Formula	Symmetry	Method	Remark	Highest optical phonon frequency at Γ [1/cm]	experimental value
3R-silver gallium oxide	-	DFT-PBEsol	without LO-TO splitting	653	highest zone-centre phonon 674 cm⁻¹ (3-layer polytype, powder, Raman)
TlGeI3	R3m	DFT (LDA)	without LO-TO splitting	125	-